formula & space group & case & experiment & method & result \\
\hline
HfZrNb2O8 & Pmm2 & +0.5% biaxial strain in the (001) plane & - & PBEsol & a 3.570 Å; cell length b 7.118 Å; unit-cell edge length c 5.047 Å; theoretical density 7.554 g/cm³; average nearest-neighbor distance 2.052 Å; shortest Nb–X distance (X in the first shell) 2.023 Å \\
Ti$_2$NdCsO$_6$ & P4/mmm & - & - & PBE & a 4.007 Å; unit-cell edge length c 7.890 Å; theoretical density 6.147 g/cm³; average nearest-neighbor distance 2.138 Å \\
thortveitite-type lutetium disilicate & - & -2.4% uniaxial deformation along [100] & Lu2Si2O7 (C2/m): a = 6.762, b = 8.835, c = 4.711 Å (293 K, X-ray diffraction, on the paper's own axes); unstrained Lu2Si2O7 (thortveitite type, monoclinic, C2/m): density 6.23 g/cm³ & PBEsol & a 6.584 Å; cell length b 8.908 Å; unit-cell edge length c 4.788 Å; theoretical density 6.270 g/cm³; average nearest-neighbor distance 1.734 Å; shortest O–X distance (X in the first shell) 1.624 Å \\
CuZnO$_2$ & P$\bar{4}$m2 & - & - & PBE & a 3.196 Å; unit-cell edge length c 4.717 Å; theoretical density 5.545 g/cm³; average nearest-neighbor distance 1.985 Å \\
Ba$_2$TiSnO$_6$ & P4/mmm & - & - & PBEsol & a 5.716 Å; unit-cell edge length c 4.062 Å; theoretical density 6.722 g/cm³; average nearest-neighbor distance 2.163 Å; shortest Ba–X distance (X in the first shell) 2.858 Å; distance from Ba to its farthest first-shell neighbor 2.866 Å \\
Bi4S3Te3 & R3m & +4.5% biaxial strain in the (001) plane & - & PBE+D3(BJ) & a 4.377 Å; unit-cell edge length c 54.55 Å; theoretical density 7.238 g/cm³; average nearest-neighbor distance 2.993 Å; shortest Te–X distance (X in the first shell) 3.054 Å; distance from Te to its farthest first-shell neighbor 3.069 Å \\
B$_{2}$MnNiP$_{2}$ & Pm, No. 6 & - & - & PBEsol & a 4.489 Å; cell length b 3.007 Å; unit-cell edge length c 4.971 Å; theoretical density 5.160 g/cm³; average nearest-neighbor distance 2.007 Å; conventional unit cell angle β 109.0 ° \\
GaAl$_3$N$_4$ & P$\bar{4}$3m & under 12 GPa & - & PBEsol & a 4.330 Å; theoretical density 4.227 g/cm³; average nearest-neighbor distance 1.869 Å; shortest Ga–X distance (X in the first shell) 1.915 Å; distance from Ga to its farthest first-shell neighbor 1.915 Å; volumetric change -5.283 % \\
Mn$_3$Fe$_3$Ge$_2$ & P$\bar{6}$m2 & -3% uniaxial deformation along [0001] & - & PBEsol & a 5.136 Å; unit-cell edge length c 3.960 Å; theoretical density 8.768 g/cm³; average nearest-neighbor distance 2.456 Å; shortest Mn–X distance (X in the first shell) 2.439 Å; distance from Mn to its farthest first-shell neighbor 2.678 Å \\
Zr$_4$PtZn & C2/m & (001) plane strained biaxially by +2% & - & PBEsol & a 11.54 Å; cell length b 3.379 Å; unit-cell edge length c 6.411 Å; theoretical density 8.659 g/cm³; average nearest-neighbor distance 2.892 Å; shortest Zn–X distance (X in the first shell) 2.889 Å \\
Ba3HfNb2O9 & P4/mmm & at 3 GPa & - & PBEsol & a 4.080 Å; unit-cell edge length c 12.28 Å; theoretical density 7.476 g/cm³; average nearest-neighbor distance 2.204 Å; avg. NN distance at the Nb site (6 neighbors) 2.037 Å \\
nickel monoaluminide (NiAl) & Amm2 & Amm2 starting geometry & NiAl (B2, Pm-3m): density 5.98 g/cm³ & PBE & a 3.579 Å; cell length b 7.583 Å; unit-cell edge length c 7.344 Å; theoretical density 5.710 g/cm³; average nearest-neighbor distance 2.470 Å; closest interatomic contact involving nickel 2.358 Å \\
Al12Sb3PAs8 & Cm & +1% biaxial strain in the (001) plane & - & PBE & a 13.82 Å; cell length b 12.52 Å; unit-cell edge length c 7.096 Å; theoretical density 3.632 g/cm³; average nearest-neighbor distance 2.498 Å; shortest P–X distance (X in the first shell) 2.413 Å \\
WMo$_3$S$_8$ & Imm2 & (010) plane strained biaxially by +1.5% & - & PBE+D3(BJ) & a 3.197 Å; cell length b 24.05 Å; unit-cell edge length c 5.538 Å; theoretical density 5.680 g/cm³; average nearest-neighbor distance 2.410 Å; shortest Mo–X distance (X in the first shell) 2.410 Å \\
Mg2SSe & P3m1 & - & - & PBE & a 4.138 Å; unit-cell edge length c 13.44 Å; theoretical density 2.660 g/cm³; average nearest-neighbor distance 2.505 Å \\
hexagonal ReB2 & P63/mmc & at 6 GPa & ReB2 (hexagonal, P63/mmc) at ambient pressure: a = 2.9, c = 7.478 Å (powder), density 12.68 g/cm³ (theoretical density from lattice) & r²SCAN & a 2.889 Å; unit-cell edge length c 7.442 Å; theoretical density 12.83 g/cm³; average nearest-neighbor distance 1.948 Å; shortest B–X distance (X in the first shell) 1.814 Å; distance from B to its farthest first-shell neighbor 1.814 Å \\